Calculated properties

Q: What does PBE+U give for Eu2Ni5Zn5 (#47)?
A: The ΔE_f is -0.25 eV per atom.

Q: What does SCAN+rVV10 give for Li14Mn2O9 (#147) (biaxial ε_∥ = +2%, (0001) plane)?
A: The magnetic moment is 0.40 μB per atom.

Task: estimate the r2SCAN meta-GGA result for Nb5Si3 (I4/mcm) (at 4 GPa).
Answer: lattice parameter along the a axis 6.546 Å, unit cell dimension c 11.80 Å, theoretical density 7.207 g/cm^3, mean nearest-neighbour distance 2.550 Å, minimum distance from Nb to its nearest neighbors 2.573 Å and largest Nb–ligand distance in the first coordination shell 3.230 Å
In the lab, Nb5Si3 (β, W5Si3 type, I4/mcm) at ambient pressure shows a density of 7.15 g/cm³. In the lab, Nb5Si3 (β, tetragonal, I4/mcm) at ambient pressure shows a = 10.01, c = 5.07 Å.

Task: estimate the r²SCAN+D3(BJ) result for C28H16N2 (C2/c) (remark: doubtful: the cell isn't fully relaxed).
Answer: mean atomic volume 10.0 Å3/atom
In the lab, C28H16N2 (C2/c) shows a volume of 10.38 Å³/atom (190 K, diffraction).